Computed values

With PBEsol, we obtain for the B1 lanthanum phosphide(001) surface (9.1-Å-thick slab) (remark: doubtful: it includes the strain energy of another functional's geometry) a surface formation energy of 0.7 J/m^2.

With HSE06, we obtain for an ultrathin sheet of monoclinic W2MoS3Se3 (space group Cm, #8) (2 ML) (remark: doubtful) a CBM depth below vacuum of 3.5 eV.

With r²SCAN+D3(BJ), we obtain for monoclinic ordered Sb2Se1.25S1.75 (space group Pm, #6) an electron effective mass m* of 0.37 m₀.

Calculations on a neutral tin-site vacancy in rhombohedral SnGeSeTe (space group R3m, #160) (periodic cell with 28 atoms) with mBJ yield a theoretical largest energy gap near the Fermi level of 0.763 eV and a theoretical energy gap between occupied and unoccupied states of 0.000 eV.

Calculations on orthorhombic Fe4Co6Mn5Ni (space group Fmmm, #69) with MEAM (force field) yield a speed of sound (shear waves, polycrystal) of 2.764 km/s and a Debye temperature from elastic constants of 409.2 K.

With PET-MAD-S 1.6 (machine-learned potential), we obtain for orthorhombic dimolybdenum carbide a mean atomic volume of 12 Å^3/atom.

With r2SCAN, we obtain for a neutral molybdenum-on-vanadium antisite defect in trigonal MoVS2Te2 (space group P3m1, #156) (periodic cell with 24 atoms) a total magnetization of the cell of 2.21 Bohr magnetons and a maximum atom-resolved spin moment of 0.755 Bohr magnetons.

Calculations on a neutral bromine-on-chlorine antisite defect in cubic Na6O2BrCl (space group Fm-3m, #225) (periodic cell with 40 atoms) with r2SCAN yield an average nearest-neighbor outward relaxation at the defect site of 0.022 Å and a largest atomic shift in the host crystal of 0.022 Å.

With MACE-MPA-0 (machine-learned potential), we obtain for the monoclinic Ag2Ni3Sn2(001) surface (space group C2/m, #12) (10.0-Å-thick slab) a surface formation energy of 1.0 J/m^2.

Calculations on an ultrathin sheet of 3R-molybdenum diselenide (1L) with rev-vdW-DF2 yield a CBM depth below vacuum of 3.9 eV.

With MACE-MPA-0 (machine-learned potential), we obtain for rhombohedral InCu3O2 (space group R-3m, #166) (remark: without LO-TO splitting) a highest-frequency Γ mode without LO–TO splitting of 610 cm^-1.

With PBE, we obtain for ZrSiO4 (space group I41/amd) a formation energy of -3.1 eV per atom. As measured, ZrSiO4 (I41/amd) has a formation enthalpy of -2024 kJ/mol, or -3.496 eV/atom (298 K, NIST-JANAF thermochemical tables).